Ni2CoO3 (P-3m1, No. 164) by GGA-PBEsol => net magnetic moment 0.86 μB per atom
rock-salt chromium(III) nitride, (110) face, slab thickness = 4.3 Å by GGA-PBEsol (remark: not the ground state) => net magnetic moment 1.01 μB per atom
Co3Ni (P4/mmm), (110) surface, 3.4 Å film by vdW-DF-cx => net magnetic moment 1.52 μB per atom
CoNi3 (P63/mmc), (0001) surface, 8.0 Å film by WC => net magnetic moment 0.94 μB per atom
Al2MnCu (P4/mmm), (110) surface, 8.0 Å film by optB88-vdW => net magnetic moment 0.65 μB per atom
RuMn2Ge (Ama2, No. 40) by GGA-PBEsol (remark: doubtful) => net magnetic moment 0.51 μB per atom
Al2Co (P-3m1, No. 164), (11-20) face, slab thickness = 6.9 Å by GGA-PBEsol => net magnetic moment 0.27 μB per atom
hcp nickel by WC => net magnetic moment 0.61 μB per atom [measured: Ni (Fm-3m): saturation moment per atom = 0.6 μB (bulk)]
Fe2AsCl (P4mm), sheet, 4 layers by DFT-LDA => net magnetic moment 1.15 μB per atom
rock-salt manganous oxide, (001) face, slab thickness = 13.3 Å by WC (remark: not the ground state) => net magnetic moment 2.41 μB per atom
CuNiCo (P3m1, No. 156) by GGA-PBEsol => net magnetic moment 0.70 μB per atom
VLi6Br2Cl6 (Fm-3m, No. 225) by GGA-PBEsol => net magnetic moment 0.20 μB per atom
manganese disulphide (MnS2) (Pa-3, No. 205) by HSE => net magnetic moment 0.33 μB per atom
SnVS3Se (P21/m, No. 11), isolated sheet, N = 2 layers by DFT-LDA => net magnetic moment 0.09 μB per atom
cubic GaV4S8 by DFT-LDA => net magnetic moment 0.00 μB per atom [measured: saturation moment per atom = 0.062 μB]
NiCo5FePt (Immm, No. 71) by revPBE => net magnetic moment 1.49 μB per atom
Ni3Fe2, (001)-oriented film, ~13 Å slab cut parallel to the {110} planes of the cubic parent structure by GGA-PBEsol => net magnetic moment 1.50 μB per atom
VTiO4 (Cmmm, No. 65) by AM05 => net magnetic moment 0.17 μB per atom
CuAu3, (111)-oriented film, ~9 Å thick, outermost Au replaced by Ni by optB86b-vdW => net magnetic moment 0.21 μB per atom
IrTiBr6 (C2, No. 5) by PBE+D3(BJ) => net magnetic moment 0.12 μB per atom
Ni2Fe3 (C2/m, No. 12) by GGA-PBE => net magnetic moment 1.80 μB per atom [measured: Fe0.6Ni0.4 (alloy, Fm-3m): saturation moment per atom = 1.8 μB (experimental value quoted from Swartzendruber et al.)]
BaCoNiAs2 (I-4m2) by DFT-LDA => net magnetic moment 0.11 μB per atom
ferrite (elemental iron) by GGA-PBE => net magnetic moment 2.18 μB per atom [measured: saturation moment per atom = 2.2 μB (bcc)]
LiNiO2 (C2/m) by GGA-PBEsol => net magnetic moment 0.25 μB per atom
diberyllium boride (Be2B), (111)-oriented film, ~11 Å thick, outermost Be replaced by Mn by GGA-PBEsol => net magnetic moment 0.49 μB per atom
L12 NiFe3, (111) face, slab thickness = 4.1 Å by revPBE => net magnetic moment 2.23 μB per atom
Co (Fm-3m), (001) surface, 3.5 Å film by GGA-PBE => net magnetic moment 1.78 μB per atom
Ni2CoMn (Pmmm, No. 47) by PW91 => net magnetic moment 1.56 μB per atom
CuAgCo (I4mm, No. 107), (110) face, slab thickness = 7.4 Å by PW91 => net magnetic moment 0.56 μB per atom
MnP (Pnma), (001) surface, 11.6 Å film by WC => net magnetic moment 0.79 μB per atom
MnNi2Ge2 (Cmcm) by GGA-PBEsol => net magnetic moment 0.74 μB per atom
GdPt3 (Pm-3m), (111) surface, 4.7 Å film by GGA-PBEsol => net magnetic moment 1.76 μB per atom